compound & symmetry & system & functional & remark & result & experiment \\
\hline
trigonal BaCa2Br6 & No. 162 & - & TPSS & - & harmonic mean of the directional hole effective masses 2.772 m_e & - \\
orthorhombic SbO2At & No. 63 & - & HSE06+D3(BJ) & - & cell volume per atom 19.1 Å³/atom & - \\
tetragonal Cs2SnCl2I2 & No. 139 & - & GGA-PBEsol & - & cell volume per atom 41.2 Å³/atom & - \\
fluorite-type nickel disilicide & - & +2% (001) biaxial strain, out-of-plane dimension fixed & MACE-MPA-0 (machine-learned potential) & - & frequency of the lowest Γ-point optical mode (negative values denote imaginary frequencies) 238.8 1/cm & - \\
hexagonal bismuth selenide bromide (BiSeBr) & No. 186 & under biaxial strain of +1.5% in the (0001) plane & r2SCAN+D3(BJ) & - & strain energy 2.870 meV atom⁻¹; mean in-plane normal stress in the tension-positive convention 0.951 GPa & - \\
tetragonal Sr2ZnGa3Al4 & No. 115 & constrained to the La2ZnGa3Al4 lattice & r2SCAN+SOC & - & mean density of states in a window of roughly ±0.2 eV centred on EF 0.224 states/eV per atom & - \\
Nb2AlC MAX phase & No. 194 & - & PET-OMat-S (machine-learned potential) & - & cell volume per atom 14.8 Å³/atom & - \\
CdZn2Te3 & C2221 & - & GGA-PBEsol & - & electron effective mass 0.07 m_e & - \\
rhombohedral ordered Cd0.75Zn0.25Se & No. 160 & - & HSE & - & calculated density 5.423 g/cm³; avg. NN distance rNN 2.585 Å; cell length a 4.260 Å; unit-cell edge length c 41.99 Å; average nearest-neighbor distance at the 4-coordinate Zn site 2.537 Å & - \\
Sc2MnNbO7 & Cm & - & HISS & doubtful & electron effective mass 5.76 m_e & - \\
trigonal Ba3SrNb2O9 & No. 164 & - & GGA-PBEsol & - & cell volume per atom 15.5 Å³/atom & Ba3SrNb2O9 (P63/mmc): volume = 16.33 Å³/atom (diffraction) \\
tetragonal AgIn2AsS2 & No. 119 & P = 1 GPa & DFT-LDA & - & frequency of the lowest Γ-point optical mode (negative values denote imaginary frequencies) 33.58 1/cm & - \\